[PBE+D3(BJ)] trigonal In3GaTe2Se2 (#156), (0001)-plane biaxial strain: -2.4%: calculated Eg^dir = 0.222 eV
[revPBE] anatase TiO2 (#141), -2% uniaxial strain parallel to [001] (remark: without LO-TO splitting): highest Γ-point phonon frequency = 588 cm-1 [measured: unstrained TiO2 (anatase, I41/amd): highest zone-centre phonon = 639 cm⁻¹ (powder, Raman)]
[DFT (PBE)] LaYAl2O6 (I-42m), at 1.5 GPa: unit cell dimension a = 5.304 Å, lattice parameter c = 7.588 Å, ρ = 5.878 g/cm3, mean NN distance = 2.008 Å, average nearest-neighbor distance at the 4-coordinate Y site = 2.345 Å
[DFT (PBEsol)] rhombohedral Sc2In2Al3N7 (#160), ε_biax = +3% in the (0001) plane, all other strains zero: orientationally averaged effective hole mass (harmonic average) = 0.628 mₑ, E_strained − E_unstrained = 29.50 meV/atom, average in-plane stress (tensile positive) = 14.51 GPa
[MACE-MPA-0+D3(BJ) (machine-learned potential)] orthorhombic HgZn3S2Se2 (#38), (010)-plane biaxial strain: +2%: E_strained − E_unstrained = 6.060 meV/atom, average in-plane stress (tensile positive) = 2.119 GPa
[DFT (PBEsol)] CuPt-ordered InAlP2 (#160), 1 GPa (remark: without LO-TO splitting): highest Γ-point phonon frequency = 424 cm-1
[PBE+D3(BJ)] rhombohedral PbHgS2 (#160): CBM effective mass = 0.23 mₑ
[PBEsol0] perovskite TlMnF3 (remark: not the ground state): maximum site-projected spin moment = 4.656 μB [measured: ordered moment = 4.9 μB (for Mn, neutron powder diffraction)]
[DFT (LDA)] orthorhombic Y2ZrNb (#25) (remark: doubtful: it includes the strain energy of another functional's geometry): formation energy = 0.25 eV atom⁻¹
[DFT (LDA)] Hf2ZrSe6 (P-31m) (remark: without LO-TO splitting): highest Γ-point phonon frequency = 235 cm-1
[SevenNet-l3i5 (machine-learned potential)] face-centered cubic Pd, 5 GPa: average volume per atom = 15.0 Å³/atom [measured: Pd (Fm-3m) at ambient pressure: volume = 14.75 Å³/atom (diffraction)]
[PBE0] rhombohedral SrCO3 (#167), constrained to the CaCO3 lattice: calculated Eg^dir = 8.046 eV